DFT results

Within hybrid DFT (HSE06), SrMn2SiGe (Cmcm) is found to have a formation energy of -0.38 eV per atom.

Within rev-vdW-DF2, La4Pd4Zn3Sn (Pm) (remark: doubtful: it includes the strain energy of another functional's geometry) is found to have a formation energy of -0.73 eV per atom.

ordered Hf0.5Zr0.5Ga (I-4m2) was studied in DFT (r2SCAN), where its formation energy equals -0.67 eV per atom.

ordered Cd0.6Zn0.4Se0.4Te0.6 (R3m) was studied in DFT (PBEsol), where its formation energy equals -0.46 eV per atom.

Within SevenNet-0 (machine-learned potential), La2SbSe (R-3m) is found to have a formation energy of -1.66 eV per atom.

Ba2SiO2S2 (P21/m) was studied in MS-PBEl (remark: doubtful: it includes the strain energy of another functional's geometry), where its formation energy equals -2.35 eV per atom.

When CrN (Fm-3m) is measured, the formation enthalpy is -121 kJ/mol, or -0.627 eV/atom (298 K). Within r²SCAN+rVV10, rock-salt CrN (remark: not the ground state; doubtful: it includes the strain energy of another functional's geometry) is found to have a formation energy of -0.81 eV per atom.

Ag2In2GeO6 (C2/m) was studied in DFT (PBEsol), where its formation energy equals -1.23 eV per atom.

ordered IrSbTe0.75S0.25 (R3) was studied in DFT (PBEsol), where its formation energy equals -0.41 eV per atom.

CaSb (P63/mmc) was studied in DFT (PBEsol), where its formation energy equals -0.93 eV per atom.

Within SevenNet-0 (machine-learned potential), SrY2O4 (Cmcm) is found to have a formation energy of -3.33 eV per atom.

Experimentally, Li2SiO3 (Cmc21) has a formation enthalpy of -1648.1 kJ/mol (298 K). Within DFT (r2SCAN), Li2SiO3 (Cmc21) is found to have a formation energy of -2.78 eV per atom.

When MnCo2Sn (Fm-3m) is measured, the formation enthalpy is -62.5 kJ/mol (give or take 0.029, at 298 K, by direct synthesis calorimetry). Within BEEF-vdW, MnCo2Sn (P4/mmm) (remark: doubtful: it includes the strain energy of another functional's geometry) is found to have a formation energy of -0.02 eV per atom.

Within DFT (PBEsol), SiGeO4 (Cmmm) is found to have a formation energy of -2.28 eV per atom.

TaMo2S3Se3 (Cm) was studied in r²SCAN+D3(BJ), where its formation energy equals -0.97 eV per atom.

BaIrNiSi2 (I-4m2) was studied in OFR2 (remark: doubtful: it includes the strain energy of another functional's geometry), where its formation energy equals -0.66 eV per atom.

Sr2LaFe3O9 (P-3m1) was studied in DFT (r2SCAN), where its formation energy equals -2.48 eV per atom.

Sc2GeTe (R3m) was studied in PET-OMAD-S (machine-learned potential), where its formation energy equals -1.01 eV per atom.

Ba2CuAgAs2 (Amm2) was studied in PET-MAD-S 1.6 (machine-learned potential), where its formation energy equals -0.86 eV per atom.

Within r²SCAN+rVV10, Rh3NiB2 (C2/m) is found to have a formation energy of -0.29 eV per atom.

Within hybrid DFT (HSE06), Sc2GeSe (R-3m) (remark: doubtful: it includes the strain energy of another functional's geometry) is found to have a formation energy of -1.40 eV per atom.

Within DFT (PBEsol), ordered SnSi2.5Ge0.5C3 (R3m) is found to have a formation energy of 0.30 eV per atom.

Within SevenNet-l3i5 (machine-learned potential), Sr2PbSnO (P4/mmm) is found to have a formation energy of -1.19 eV per atom.

Within mBEEF, ScRhPtSn (I-4m2) (remark: doubtful: it includes the strain energy of another functional's geometry) is found to have a formation energy of -0.99 eV per atom.